Formula; Space group; System; Theory; V/N [Å³/atom]; experimental value
Mo3TiV2C6; P3m1; -; r2SCAN meta-GGA; 9.8; -
CaCdMgSi2; No. 119; -; DFT (PBEsol); 20.8; -
chalcopyrite AgAlSe2; I-42d; -2% uniaxial strain along [100]; r2SCAN+D4; 24.2; unstrained AgAlSe2 (I-42d): volume 23.83 Å³/atom (diffraction)
PbCdSn2Sb4; No. 82; -0.8% biaxial strain in the (001) plane; r2SCAN+rVV10; 37.2; -
wurtzite-derived Mg2SbN3; No. 36; -; DFT (PBEsol); 13.6; -
CdCo2P2; No. 139; -; HSE06 hybrid DFT; 12.9; -
BeH2 (beryllium dihydride); No. 122; -1.2% uniaxial strain along [100]; DFT (PBEsol); 7.5; unstrained BeH2 (Ibam): volume 8.09 Å³/atom (diffraction)
NiSi2; Fm-3m; +2.4% biaxial strain in the (111) plane; MACE-MPA-0 (machine-learned potential); 13.8; unstrained NiSi2 (Fm-3m): volume 13.17 Å³/atom (diffraction)
Ca2PtO4; No. 65; -; DFT (PBEsol); 14.3; -
ordered Ba0.5Sr0.5HfO3; No. 146; -; r2SCAN meta-GGA; 15.4; -
stannite Cu2CdGeSe4; I-42m; -; PBE0+SOC; 23.3; -
SrAu2SiS3Se; No. 1; -; PET-MAD-S 1.6 (machine-learned potential); 24.6; -